We ran rev-vdW-DF2 on S (P3₂21) (+3% (112̄0) biaxial strain) (remark: doubtful: it relaxed to a cell whose proportions differ from the given one's by over 8%) and found that its average volume per atom is 24.7 Å³/atom. When unstrained S (Fddd) is measured, the volume is 25.78 Å³/atom (diffraction).